Calculated properties

PBE+D3(BJ) predicts that tetragonal Sr₂InSbO₆ (P4/mmm) (remark: without LO-TO splitting) has a top zone-centre optical mode of 712 cm^-1. GGA-PBE gives fcc Sb (Fm-3m) an electronic DOS in a window of about ±0.2 eV centered on the Fermi energy of 0.719 states/eV per atom and a Fermi-surface average of v_F of 13.42 10⁵ m/s. GGA-PBEsol predicts that SrCaO2 (P-6m2) has a ΔE_f of -2.82 eV atom⁻¹. HSE06 hybrid DFT predicts that tetragonal HfZr₂TiSe₈ (P-42m) has a calculated min. direct gap of 1.018 eV. GGA-PBE predicts that CsCl-type TiRu has a V/N of 14.6 Å³ per atom. In the lab, it shows a volume of 14.47 Å³/atom (diffraction). GGA-PBE predicts that orthorhombic HfSnSi₂O₈ (Pmmm) has a lowest ω_opt(Γ) (< 0 if imaginary) of -234.6 cm^-1. SevenNet-0 (machine-learned potential) predicts that hexagonal Ti₄TeO₃ (P-6m2) (remark: without LO-TO splitting) has a top zone-centre optical mode of 354 cm^-1. PET-MAD-S 1.6 (machine-learned potential) predicts that trigonal GaAl₂PAs₂ (P3m1) (uniaxial strain ε = +1.5% along [0001]) has a ΔE vs. the undeformed cell of 1.959 meV/atom and a σ_uniaxial (tensile > 0) of 1.933 GPa. GGA-PBE predicts that tetragonal CdHgSe₂ (P-4m2) (remark: without LO-TO splitting) has a top zone-centre optical mode of 167 cm^-1. MEAM (force field) predicts that monoclinic MnCoNi₂ (C2/m) has a lowest ω_opt(Γ) (< 0 if imaginary) of 158.8 cm^-1. rev-vdW-DF2 gives a two-dimensional (2D) nanosheet of Ge₂SeTe (+0.5% in-plane biaxial strain) (remark: doubtful) an electron effective mass of 0.17 m_0. DFT-LDA predicts that Zn2GaSc3O8 (Cm) has an electron effective mass of 0.42 m_0. r2SCAN+rVV10 gives YScN2 (P3m1) (remark: doubtful: it includes the strain energy of another functional's geometry) a ΔE_f of -2.14 eV atom⁻¹. GGA-PBEsol gives Ba2BiTaO6 (Amm2) (started as Cm) a ΔE_f of -2.50 eV atom⁻¹. GGA-PBEsol predicts that SnSi4 (Cm) (+1.2% biaxial strain in the (001) plane) has a longest Sn–neighbour distance in the first coordination sphere of 2.595 Å and a strain perpendicular to the (001) plane of -0.530 %. r2SCAN+rVV10 predicts that tetragonal KLaIrO₄ (I4mm) has an electronic DOS in a window of about ±0.2 eV centered on the Fermi energy of 0.517 states/eV per atom. HSE06@PBE predicts that cubic Y₂CdSe₄ (Fd-3m) (at 1.5 gigapascals) has a calculated VBM–CBM gap of 1.41 eV. HSE06@PBE gives a two-dimensional (2D) nanosheet of GeSb₂Te₄ (in-plane uniaxial ε = +1%, ⊥ shortest lattice translation) (remark: doubtful) a conduction band minimum below the vacuum level of 4.11 eV. MACE-MPA-0 (machine-learned potential) gives Mg2TiGeS6 (R3) (remark: without LO-TO splitting) a top zone-centre optical mode of 348 cm^-1. SevenNet-l3i5+D3(BJ) (machine-learned potential) predicts that rhombohedral MgNiTi₂O₆ (R3) ((0001) in-plane biaxial strain of -1%) has a ΔE vs. the undeformed cell of 2.337 meV/atom and an average of the two in-plane principal stresses (tension taken as positive) of -3.671 GPa. AM05 gives monoclinic TaSbO₅ (Pm) a harmonic mean of the directional hole effective masses of 1.998 m_0. DFT-LDA predicts that rhombohedral Hf₃TiN₄ (R-3m) has a V/N of 10.7 Å³ per atom. HSE06 hybrid DFT predicts that Mo2S2SeTe (P3m1) (-3% biaxial strain in the (0001) plane, other dimensions held) has a calculated min. direct gap of 1.631 eV. WC gives monoclinic SnSi₃O₈ (C2/m) ((100) in-plane biaxial strain of +1%) an electron effective mass of 0.36 m_0.